Calculated properties

| Formula | Space group | experimental value | Method | Volume [A^3/atom] |
|---|---|---|---|---|
| Ti6TaCo5 | Immm, #71 | - | r²SCAN | 13.9 |
| CsDyCdSe3 | Cmcm, #63 | volume = 31.00 Å³/atom (153 K, diffraction) | r2SCAN+rVV10 | 30.9 |
| Y3Mg3Ir2Ag | P-62m, #189 | - | r²SCAN | 21.3 |
| Mg14FeVO16 | P4/mmm, #123 | - | r2SCAN+U | 9.4 |